First-principles data

With r²SCAN+U, we obtain for chromatite (CaCrO4) a volume of 13.6 Å³ per atom. Experimentally, it has a volume of 13.89 Å³/atom (diffraction).
With r²SCAN, we obtain for a (01-12) slab of rhombohedral ZnTi2O4 [R3m] a surface energy of 1.05 J/m².
Calculations on cubic NaAc3GeTe3 [I4132] with the study of doping limits (r²SCAN+rVV10, against HSE06's band edges) yield a p-type doping limit above the valence-band top of 0.73 eV and a n-type doping limit below the conduction-band bottom of -0.85 eV.
Calculations on orthorhombic AcZr2N3 [Immm] with r²SCAN yield a bulk modulus of 178 GPa.
With HSE, we obtain for Gd8Si4O19 [P1] a calculated band gap of 4.20 eV.
Calculations on trigonal La3YO5Te [P3m1] with HSE yield a calculated least direct gap of 1.92 eV and a calculated band gap with spin-orbit coupling of 1.57 eV.
Calculations on triclinic Nb3Te2Br4 [P-1] with r²SCAN+D4 yield a bulk modulus of 25 GPa.
Calculations on monoclinic Ni7Pt5 [P2] with r²SCAN yield a calculated band gap of 0.00 eV.
Calculations on PdO2 [Pnnm] with r²SCAN+rVV10 yield a density of 6.93 g/cm³, an energy above competing phases of 27 meV/atom and a cohesive energy of 3.86 eV/atom. In experiments on PdO2 (rutile, P42/mnm), the density is 7.44 g/cm³ (powder, pycnometric).
Calculations on monoclinic Ce11BiO24 [P2/m] with HSE yield a calculated band gap of 1.32 eV.
Calculations on trigonal SrAs2O6 [P-31m] with HSE yield a calculated band gap of 5.60 eV.
With r²SCAN, we obtain for rhombohedral Y3AlO6 [R-3] a bulk modulus of 164 GPa.
Calculations on tetragonal Sc35GeN32 [P4/mmm] with r²SCAN yield a bulk modulus of 190 GPa.
Calculations on a neutral Va_{Ag} center in tetragonal Na4Ag2VCl8 [I4/mmm] with r²SCAN+rVV10 yield a change of the net moment by a vacancy of 0.22 μB.
Calculations on tetragonal RbFe6Co14Ga10 [P-4m2] with r²SCAN yield a mean surface energy of the equilibrium shape of 0.64 J/m², a share of the equilibrium shape on its main form of face of 75 %, a flatness of the equilibrium shape of 5.55, an elongation of the equilibrium shape of 1, a sphericity of the equilibrium shape of 0.58 and a formation energy of a 5 nm particle of -0.077 eV per atom.
Calculations on Sr3Ru8O16 [P-1] with r²SCAN yield a bulk modulus of 108 GPa.
Calculations on monoclinic KNa5Ba3O6 [P21/m] with r²SCAN+rVV10 yield a net magnetic moment of 0.00 μB per atom.
With r²SCAN+rVV10, we obtain for trigonal BaSr2La2YTe6 [P-3m1] a bulk modulus of 47 GPa.
With a Pourbaix diagram (r²SCAN, with tabulated energies of ions and oxides), we obtain for monoclinic Ba2Ca(BO3)2 [C2/m] (pH: 7) a driving force to decompose in water at pH 7 and 1.23 V of 0.31 eV per atom, a share of its atoms other than O and H that dissolve or leave as gas at pH 7 and 1.23 V of 100 % and a volume of the solids with oxygen that it turns into at pH 7 and 1.23 V, over its own of 0.0.
With r²SCAN, we obtain for η-Hf3N2 [R-3m] a formation energy of -1.61 eV per atom.
Calculations on triclinic Sr16Ca7NiTiW7O48 [P1] with r²SCANh yield a calculated band gap of 1.90 eV.
Calculations on monoclinic TaIr4Ge [Cm] with r²SCAN yield a density of 18.95 g/cm³, a cohesive energy of 7.20 eV/atom and a states at Fermi level of 0.322 per eV per atom.
Calculations on hexagonal YMg3N3 [P63/mmc] with r²SCAN yield a formation energy of -1.17 eV per atom.
With r²SCAN, we obtain for orthorhombic Mg5RhPd5Bi [Pmma] a volume of 16.4 Å³ per atom.
Calculations on tetragonal Pd7SnSi2 [I4/mmm] with r²SCAN yield a shear modulus of 58 GPa and a Young's modulus of 157 GPa.
With r²SCAN+rVV10, we obtain for orthorhombic BaHg3ZnTe5 [P212121] a density of 7.15 g/cm³ and a cohesive energy of 2.46 eV/atom.
Calculations on monoclinic CuSc2Ti8N8 [C2] with r²SCAN yield a formation energy of -1.61 eV per atom.
With r²SCAN, we obtain for BaZnO2 [Pnma] a volume of 15.8 Å³ per atom. In the lab, BaZnO2 (P3121) shows a volume of 16.84 Å³/atom (diffraction).
With r²SCAN, we obtain for a (11-22) slab of hexagonal AgF [P63/mmc] a surface energy of 0.48 J/m².
Calculations on tetragonal ZnBeSnSiN4 [I-4] with r²SCAN yield a volume of 10.6 Å³ per atom.
With HSE06 with spin-orbit coupling, we obtain for B3 BeTe a calculated band gap of 2.37 eV. Experimentally, it has a band gap of 2.8 eV.
With HSE, we obtain for orthorhombic SrTe2O7 [Imma] a calculated least direct gap of 2.86 eV.